When cubic cadmium zirconate (Pm-3m) is calculated with PBEsol, the lowest Γ-point phonon frequency excluding acoustic modes (imaginary reported as negative) is -252.1 1/cm.
We ran MACE-MPA-0 (machine-learned potential) on orthorhombic ordered Hf₀.₅Zr₀.₅GeO₄ (C222) and found that its lowest Γ-point phonon frequency excluding acoustic modes (imaginary reported as negative) is 92.50 1/cm.
We ran LDA on orthorhombic SnPbZr₂O₆ (Pmm2) and found that its lowest Γ-point phonon frequency excluding acoustic modes (imaginary reported as negative) is -93.67 1/cm, its mean high-frequency relative permittivity is 6.417 and its zero-frequency electronic refractive index (directional average) is 2.533.
When tetragonal tantalum pentafluoride (I4/m) is calculated with PBE+D3(BJ), the lowest Γ-point phonon frequency excluding acoustic modes (imaginary reported as negative) is -87.93 1/cm, the mean high-frequency relative permittivity is 2.270, the zero-frequency electronic refractive index (directional average) is 1.507 and the optical birefringence (extraordinary minus ordinary) is -0.004.
When BaPbSn2O6 (Amm2) (-0.5% biaxial strain in the (001) plane) is calculated with PBEsol, the lowest Γ-point phonon frequency excluding acoustic modes (imaginary reported as negative) is -31.11 1/cm.
When cubic PtNiSi (F-43m) (under 20 GPa pressure) is calculated with PET-OMat-S (machine-learned potential), the lowest Γ-point phonon frequency excluding acoustic modes (imaginary reported as negative) is 229.1 1/cm.
When cubic ordered InSb₀.₇₅P₀.₂₅ (P-43m) is calculated with PET-OMAD-S (machine-learned potential), the lowest Γ-point phonon frequency excluding acoustic modes (imaginary reported as negative) is 42.25 1/cm.
We ran rigid-ion Morse (force field) on orthorhombic Ba₃Ti₂SnO₉ (Amm2) (remark: doubtful) and found that its lowest Γ-point phonon frequency excluding acoustic modes (imaginary reported as negative) is 94.21 1/cm.
We ran MACE-MPA-0 (machine-learned potential) on orthorhombic ZrHfN (Pmn2₁) and found that its lowest Γ-point phonon frequency excluding acoustic modes (imaginary reported as negative) is 55.99 1/cm.
We ran PBE on hexagonal LiCuS (P6₃/mmc) (+2% (0001) biaxial strain) and found that its lowest Γ-point phonon frequency excluding acoustic modes (imaginary reported as negative) is 43.14 1/cm.
When LaBiAl2O6 (R32) is calculated with PBEsol, the lowest Γ-point phonon frequency excluding acoustic modes (imaginary reported as negative) is -81.37 1/cm, the mean high-frequency relative permittivity is 5.911, the zero-frequency electronic refractive index (directional average) is 2.431 and the optical birefringence (extraordinary minus ordinary) is 0.031.
When hexagonal Al₂NP (P-6m2) is calculated with PBE+D3(BJ), the lowest Γ-point phonon frequency excluding acoustic modes (imaginary reported as negative) is -278.6 1/cm.
We ran PBE on wurtzite boron phosphide (P6₃mc) (+0.5% (0001) biaxial strain) and found that its lowest Γ-point phonon frequency excluding acoustic modes (imaginary reported as negative) is 214.7 1/cm.
We ran PET-OMat-S (machine-learned potential) on orthorhombic Ag₇In₅ (Imm2) and found that its lowest Γ-point phonon frequency excluding acoustic modes (imaginary reported as negative) is 20.51 1/cm.
We ran WC on wurtzite silicon carbide and found that its lowest Γ-point phonon frequency excluding acoustic modes (imaginary reported as negative) is 253.9 1/cm.
We ran PET-OMat-S (machine-learned potential) on orthorhombic NbCoCu (Imma) and found that its lowest Γ-point phonon frequency excluding acoustic modes (imaginary reported as negative) is -32.28 1/cm.
When trigonal HfWN₂ (P3m1) is calculated with PBEsol, the lowest Γ-point phonon frequency excluding acoustic modes (imaginary reported as negative) is 78.29 1/cm.
When orthorhombic hafnium germanate (Cmmm) (under +5.4% shear between [001] and [100]) is calculated with BLYP, the lowest Γ-point phonon frequency excluding acoustic modes (imaginary reported as negative) is 134.2 1/cm.
We ran PBEsol on wurtzite lithium iodide (-0.75% (0001) biaxial strain) and found that its lowest Γ-point phonon frequency excluding acoustic modes (imaginary reported as negative) is 28.11 1/cm, its mean high-frequency relative permittivity is 3.300, its zero-frequency electronic refractive index (directional average) is 1.817 and its optical birefringence (extraordinary minus ordinary) is 0.008. When unstrained LiI (Fm-3m) is measured, the refractive index is 1.955 (at 589.3 nm). When unstrained LiI (phase not stated) is measured, the electronic permittivity is 3.8 (square of refractive index).
We ran PBEsol on rhombohedral PbSiC₂ (R3m) and found that its lowest Γ-point phonon frequency excluding acoustic modes (imaginary reported as negative) is 137.1 1/cm.
We ran PET-OMat-S (machine-learned potential) on HgSnSe2 (R-3m) and found that its lowest Γ-point phonon frequency excluding acoustic modes (imaginary reported as negative) is 39.96 1/cm.
When rock salt scandium nitride (Fm-3m) (ε_biax = -3% in the (001) plane, all other strains zero) is calculated with PBE, the lowest Γ-point phonon frequency excluding acoustic modes (imaginary reported as negative) is 269.5 1/cm.
We ran PBEsol on rhombohedral ordered Sc₀.₅In₀.₅N (R-3m) (-2% (10-10) biaxial strain) and found that its lowest Γ-point phonon frequency excluding acoustic modes (imaginary reported as negative) is 143.3 1/cm.
When TiNbAl4 (F222) is calculated with PET-OMat-S (machine-learned potential), the lowest Γ-point phonon frequency excluding acoustic modes (imaginary reported as negative) is -61.09 1/cm.
When Pb3S2Se (I4/mmm) (+2.4% biaxial strain in the (001) plane, other dimensions held) is calculated with PBE, the lowest Γ-point phonon frequency excluding acoustic modes (imaginary reported as negative) is -68.08 1/cm.
We ran PBE on trigonal TiMoAl (P3m1) and found that its lowest Γ-point phonon frequency excluding acoustic modes (imaginary reported as negative) is -56.23 1/cm.
When rhombohedral MnNiC₂O₆ (R-3) is calculated with PBEsol, the lowest Γ-point phonon frequency excluding acoustic modes (imaginary reported as negative) is 176.0 1/cm.
We ran GFN1-xTB (tight binding) on rutile TiO2 (P42/mnm) (+1.5% biaxial strain in the (001) plane) and found that its lowest Γ-point phonon frequency excluding acoustic modes (imaginary reported as negative) is -172.5 1/cm.
We ran SevenNet-l3i5 (machine-learned potential) on tetragonal InLiO (P4/mmm) (-1.5% (001) biaxial strain) and found that its lowest Γ-point phonon frequency excluding acoustic modes (imaginary reported as negative) is 126.2 1/cm.
When a nanosheet of tantalum diselenide (biaxial in-plane strain ε = +2%) is calculated with PBEsol, the lowest Γ-point phonon frequency excluding acoustic modes (imaginary reported as negative) is 130.4 1/cm.
We ran PBE on tetragonal Li₆GeWS₈ (P-42m) and found that its lowest Γ-point phonon frequency excluding acoustic modes (imaginary reported as negative) is 18.02 1/cm.
When cubic Co₂RuSi (Fm-3m) (in the unit cell of Co₂MnSi) is calculated with PET-OMat-S (machine-learned potential), the lowest Γ-point phonon frequency excluding acoustic modes (imaginary reported as negative) is 176.9 1/cm.